Simulation summary

compound	symmetry	case	method	remark	result	experiment
CuAl3As2Te2	P-4m2	on the lattice of CuGa3As2Te2	DFT-r2SCAN	-	lowest Γ-point phonon frequency excluding acoustic modes (imaginary reported as negative) 54.01 1/cm	-
NaLiZnS2	P3m1	-	BEEF-vdW	-	volume 18.7 Å^3/atom	-
Ni2CuGa3	P-3m1, #164	on the lattice of Ni2CuAl3	DFT-HSE06	without LO-TO splitting	top zone-centre optical mode 231 1/cm	-
half-Heusler TiPtSn	-	-	DFT-r2SCAN	-	cell length a 6.193 Å; volumetric mass density 10.12 g/cm^3; avg. NN distance r_NN 2.681 Å; average distance between Sn and its 4 nearest neighbours 2.681 Å	a = 6.16 Å (diffraction)
ordered GaP0.75As0.25	P3m1, #156	-	DFT-HSE06	-	calculated lowest direct bandgap 1.754 eV	-
Sr2ZrPbO6	Pm	-	SevenNet-0 (machine-learned potential)	-	K_0 56 GPa	-
Zn6SeSTe4	I222, #23	-0.8% biaxial strain in the (010) plane	r2SCAN+rVV10	-	elastic strain energy 1.100 meV/atom; mean in-plane stress (negative in compression) -0.961 GPa	-
In2Ga2AlAs5	I-4m2, #119	+1.6% biaxial strain in the (001) plane, other dimensions held	r2SCANh+SOC	-	calculated lowest direct bandgap 0.949 eV; elastic strain energy 5.930 meV/atom; mean in-plane stress (negative in compression) 2.315 GPa	-
Cu2InAlO4	C2/m, #12	-	evGW0@r2SCAN	-	calculated bandgap energy 2.43 eV	-
Sn3STe5	P3m1	-	rVV10	without LO-TO splitting	top zone-centre optical mode 160 1/cm	-
ordered GaSe0.75S0.25	P63mc, #186	-1.2% biaxial strain in the (0001) plane	HSE06+D3(BJ)	-	volume 22.5 Å^3/atom	-
Hf2TiAg	P4/mmm	-	DFT-r2SCAN	-	ab-plane ρ × λ 14.07 10⁻¹⁶ Ω m²; product of resistivity and electron mean free path along the c direction 23.37 10⁻¹⁶ Ω m²	-
Mg3Ga2O6	R3m, #160	-	DSH	-	calculated bandgap energy 5.81 eV	-
CsRbPdCuCl6	I-4m2	-	DFT-r2SCAN	-	formation energy -1.36 eV per atom	-
BaZnSi	P63/mmc, #194	-	DFT-r2SCAN	-	lowest Γ-point phonon frequency excluding acoustic modes (imaginary reported as negative) 66.93 1/cm	-
BaCdF4	Cmc21, #36	-	PET-MAD-S 1.6 (machine-learned potential)	-	G_H 16.86 GPa; E_VRH 44.53 GPa; polycrystalline Poisson's ratio ν (Hill average) 0.320; speed of sound (longitudinal, polycrystalline) 3.464 km/s; aggregate shear-wave velocity V_S 1.782 km/s; Debye temperature from elastic constants 231.2 K	-
Rb4TeSeS4	Cm, #8	-	DFT-PBEsol	-	K_0 18 GPa	-
MgNb2Ni3	P4/mmm	-0.8% biaxial strain in the (001) plane	DFT-HSE06	-	density of states within about 0.2 eV of the Fermi energy 0.430 states/eV per atom; elastic strain energy 1.491 meV/atom; mean in-plane stress (negative in compression) -2.332 GPa	-
stannite Ag2CdSnSe4	-	-	DFT-r2SCAN	-	lowest Γ-point phonon frequency excluding acoustic modes (imaginary reported as negative) 26.96 1/cm	-
AlGa2AsO7	Cm	-	DFT-r2SCAN	-	volumetric mass density 4.750 g/cm^3; avg. NN distance r_NN 1.761 Å; cell length a 6.371 Å; cell parameter along the b axis 8.055 Å; cell parameter along the c axis 5.079 Å; β (conventional cell) 108.6 degrees	-
NaSr2AcSe4	P2/m, #10	-	MS-B86bl	-	m_e* 0.47 m₀	-
Ag2HfI6	R-3, #148	on the lattice of Na2HfI6	GW (G₀W₀@PBEsol)	-	calculated bandgap energy 2.65 eV	-
Ti2CN4	P-3m1, #164	on the lattice of Hf2CN4	GW (G₀W₀@r2SCAN)	-	calculated lowest direct bandgap 2.362 eV	-
Mg2CdO3	P42/mmc, #131	on the lattice of Mg2ZnO3	DFT-r2SCAN	-	avg. NN distance r_NN 1.934 Å; average Cd-site bond length (4 nearest neighbors) 2.090 Å	-
ScRhTe	F-43m	+0.75% biaxial strain in the (001) plane	DFT-HSE06	-	calculated lowest direct bandgap 0.976 eV; elastic strain energy 1.401 meV/atom; mean in-plane stress (negative in compression) 1.460 GPa	-
CdSnSTe	Pmm2, #25	on the lattice of CdHgSTe	PBEsol+D3(BJ)	-	density of states within about 0.2 eV of the Fermi energy 0.150 states/eV per atom	-
D019 MoRh3	P63/mmc	-	DFT-PBEsol	without LO-TO splitting	top zone-centre optical mode 244 1/cm	-
LaRu2RhB2	Cmmm, #65	-	MVS	-	density of states within about 0.2 eV of the Fermi energy 0.468 states/eV per atom	-
CuPSe	Pnma, #62	-	HSE12s	-	calculated bandgap energy 0.00 eV	-
WPd3	I4/mmm, #139	+2% uniaxial strain along [110]	DFT-PBEsol	-	density of states within about 0.2 eV of the Fermi energy 0.678 states/eV per atom; ⟨v_F⟩ 3.817 10⁵ m/s; elastic strain energy 5.110 meV/atom; uniaxial stress σ (positive in tension) 5.353 GPa	-
Mg2CdZnSe3S	Cm	-	vdW-DF-C09	-	volume 25.3 Å^3/atom	-
Sc4In2AsTe	Cmmm, #65	-	PET-OMat-S (machine-learned potential)	-	lowest Γ-point phonon frequency excluding acoustic modes (imaginary reported as negative) 49.81 1/cm	-